vdW-DF-cx gives FeTaSe4 (space group P-6m2) (spins ferromagnetic) (remark: doubtful: it includes the strain energy of another functional's geometry) an E_form of -0.50 eV per atom.
r2SCAN predicts that ScYTa2O8 (space group C2) has an E_form of -3.49 eV per atom.
PBEsol predicts that cubic barium titanate (space group Pm-3m) has an E_form of -3.26 eV per atom. Experiment gives BaTiO3 (P4mm) a formation enthalpy of -1659.8 kJ/mol (298 K).
PBE+U gives AgCoFeF6 (space group P42nm) an E_form of -2.22 eV per atom.
MACE-MPA-0 (machine-learned potential) gives Pb3SnHf2O9 (space group P4/mmm) an E_form of -2.31 eV per atom.
PBE+D3(BJ) predicts that W2SeTe3 (space group P-6m2) (P3m1 order with 15% unlike pairs) has an E_form of -0.17 eV per atom.
LDA gives Ga2AlAs3 (space group P3m1) an E_form of -0.38 eV per atom.
rev-vdW-DF2 gives Pb2Sc2Se5 (space group P-3m1) (P-3m1 order with 43% unlike pairs) an E_form of -1.11 eV per atom.
SCAN predicts that TaSnS4 (space group Cmmm) (remark: doubtful: it includes the strain energy of another functional's geometry) has an E_form of -0.63 eV per atom.
PBE+U predicts that Co2MnFe3O8 (space group R-3m) has an E_form of -1.66 eV per atom.
PBEsol predicts that Au2ZnGeS4 (space group I-42m) has an E_form of -0.23 eV per atom.
revTPSS predicts that iron monoboride (FeB) (space group I41/amd) has an E_form of -0.43 eV per atom. Experiment gives FeB (orthorhombic, Pnma) a formation enthalpy of -71.2 kJ/mol, or -0.369 eV/atom.
SevenNet-0 (machine-learned potential) gives hafnium nitride (HfN) (space group P63/mmc) an E_form of -1.50 eV per atom. Experiment gives HfN (Fm-3m) a formation enthalpy of -374 kJ/mol, or -1.938 eV/atom (298 K).
PBE gives InGa5As5Sb (space group P3m1) (remark: doubtful: it includes the strain energy of another functional's geometry) an E_form of -0.25 eV per atom.
PBEsol predicts that Li7MnAs4 (space group P-42m) (remark: doubtful: it includes the strain energy of another functional's geometry) has an E_form of -0.44 eV per atom.
PBEsol predicts that Nb2TaPdSi4 (space group Pm) has an E_form of -0.45 eV per atom.
PBE gives CdHgSe2 (space group P-4m2) an E_form of -0.48 eV per atom.
PBEsol gives Si6Ge5Sn (space group P3m1) an E_form of 0.05 eV per atom.
rev-vdW-DF2 predicts that CdI2-type iron(II) bromide has an E_form of -0.64 eV per atom. In experiments on it, the formation enthalpy is -251 kJ/mol, or -0.867 eV/atom (298 K).
PBE predicts that Pb3GeS2Te2 (space group P4/mmm) has an E_form of -0.29 eV per atom.
MACE-MPA-0 (machine-learned potential) predicts that MnCuCd2 (space group P4/mmm) has an E_form of 0.15 eV per atom.
WC predicts that Sr2HfZrO6 (space group P4/mmm) (remark: doubtful: it includes the strain energy of another functional's geometry) has an E_form of -3.36 eV per atom.
PBEsol gives RuNiGe4 (space group R-3m) an E_form of -0.17 eV per atom.
SevenNet-l3i5+D3(BJ) (machine-learned potential) predicts that anti-Ruddlesden-Popper Sr4Sb2O (space group I4/mmm) has an E_form of -1.64 eV per atom.